MgCdHgSe₃ (space group P3m1, no. 156), -1.6% biaxial strain in the (11-20) plane
functional: mBJ
conduction-band effective mass: 0.15 m₀

AlB2-type YB₂, -3% uniaxial strain along [11-20], other dimensions held
functional: DFT (PBEsol)
remark: without LO-TO splitting
top zone-centre optical mode: 691 cm^-1

HfSTe, 2D slab, on the lattice of MoSTe
functional: DFT (PBEsol)
remark: doubtful
workfunction: 5.14 eV

spinel CdGa₂O₄
functional: PW91
cell volume per atom: 11.9 Å^3/atom

MoWS4 (space group Cm)
functional: PBE+D3(BJ)
computed min. direct gap: 1.575 eV
lab value: Mo0.5W0.5S2 (alloy, 2H, P63/mmc): smallest direct gap = 1.94 eV (80 K, reflectance spectroscopy)

Ge3Bi2Se3Te3 (space group C2/m)
functional: SevenNet-0 (machine-learned potential)
formation enthalpy: -0.18 eV atom⁻¹

K₂SnCl₆ (space group Fm3̄m, no. 225), at 1 GPa
functional: CHGNet 0.3.0 (machine-learned potential)
cell volume per atom: 28.1 Å^3/atom
lab value: K2SnCl6 (Fm-3m) at ambient pressure: volume = 27.64 Å³/atom (diffraction)

CaB₂PtO₆ (space group R3̄, no. 148), +0.5% biaxial strain in the (10-10) plane
functional: DFT (PBE)
strain-induced change in total energy: 0.231 meV/atom
⟨σ∥⟩ (tension positive): 0.993 GPa

WPt (space group P4/mmm, no. 123), -1.5% uniaxial strain along [110]
functional: DFT (PBE)
density of states N(E) averaged over approximately EF ± 0.2 eV: 0.722 states/eV per atom
Fermi velocity averaged over the Fermi surface: 4.595 10⁵ m/s
strain-induced change in total energy: 2.320 meV/atom
σ (uniaxial, tension positive): -3.075 GPa

PdCo₂ (space group Immm, no. 71)
functional: PET-OMat-S (machine-learned potential)
cell volume per atom: 12.5 Å^3/atom

Li2TaNbO6 (space group Amm2), +0.75% biaxial strain in the (100) plane
functional: PET-OMat-S (machine-learned potential)
strain-induced change in total energy: 0.548 meV/atom
⟨σ∥⟩ (tension positive): 0.799 GPa

MnFeNi₂ (space group Pmm2, no. 25)
functional: MACE-MPA-0 (machine-learned potential)
G_VRH: 85.99 GPa
Young's modulus (Voigt–Reuss–Hill average): 216.5 GPa
ν_VRH: 0.259
polycrystalline P-wave velocity: 5.692 km s⁻¹
vt (polycrystal): 3.247 km s⁻¹
Debye temperature from elastic constants: 474.4 K

Hf₃Si₃N₈ (space group Pm, no. 6)
functional: HSE06@PBE
computed electronic band gap: 3.37 eV

TiWO₅ (space group Amm2, no. 38), +1.6% uniaxial strain along [010]
functional: LAK
density of states N(E) averaged over approximately EF ± 0.2 eV: 0.051 states/eV per atom

Y₂GeMoS₈ (space group I4̄m2, no. 119)
functional: DFT (PBEsol)
formation enthalpy: -1.03 eV atom⁻¹

GaB₃As₄ (space group Imm2, no. 44), at 3 GPa
functional: r2SCAN+rVV10
a-axis length: 3.488 Å
unit-cell parameter b: 13.68 Å
lattice parameter c: 6.160 Å
ρ: 4.541 g/cm³
average nearest-neighbour interatomic distance: 1.991 Å
average distance from the As site to its first coordination shell: 1.991 Å